Computed values

Within HSE, AsLiSSe (Cm) (-0.5% biaxial strain in the (100) plane) is found to have a theoretical smallest direct gap of 0.914 eV and a median energy of the optical transitions of 1.651 eV.
CsBrF<sub>6</sub> (cesium hexafluorobromate) (R-3m) (+3% uniaxial strain along [0001], other dimensions held) was studied in vdW-DF3-opt1, where its theoretical smallest direct gap equals 4.161 eV.
Tl2TaSCl5 (I4mm) was studied in DFT-LDA, where its theoretical smallest direct gap equals 2.182 eV.
Within DD-PBE0, Ge<sub>2</sub>O<sub>6</sub>SnZr (P4/mmm) is found to have a theoretical smallest direct gap of 2.568 eV and a median energy of the optical transitions of 5.541 eV.
Within HSE, AlB<sub>2</sub>Ga<sub>2</sub>N<sub>5</sub> (Imm2) (+3.6% shear strain between [010] and [001]) is found to have a theoretical smallest direct gap of 4.202 eV and a median energy of the optical transitions of 10.61 eV.
HfS<sub>3</sub>Se<sub>3</sub>Sn<sub>2</sub> (R3) was studied in HSE, where its theoretical smallest direct gap equals 1.567 eV.
Pb6SSeTe4 (Cm) (-1% biaxial strain in the (100) plane) was studied in r²SCAN, where its theoretical smallest direct gap equals 0.842 eV.
Within rSCAN, tetragonal Rb2O8IBr (I-4m2) (at 10 GPa) is found to have a theoretical smallest direct gap of 3.427 eV.
Within r2SCAN+D3(BJ), AsF<sub>5</sub>Fr<sub>2</sub>O (I4mm) (at 6 GPa) is found to have a theoretical smallest direct gap of 4.027 eV.
Within HSE, Br<sub>2</sub>I<sub>4</sub>In<sub>2</sub>Ti (C2/m) is found to have a theoretical smallest direct gap of 1.783 eV and a hole mass (harmonic mean over directions) of 0.655 m_e.
cubic double perovskite BYNO (+1.6% biaxial strain in the (001) plane) was studied in HSE06@PBE, where its theoretical smallest direct gap equals 4.766 eV. In the lab, unstrained Ba2YNbO6 (Fm-3m) shows a band gap of 3.8 eV (powder, diffuse reflectance).
Within B3PW91, cesium bismuth sulfide (CsBiS<sub>2</sub>) (R3m) (on the lattice of CsBiSe2) is found to have a theoretical smallest direct gap of 2.604 eV. Measurements on unstrained CsBiS2 (β, CsSbS2 type, P21/c) find a band gap of 1.43 eV.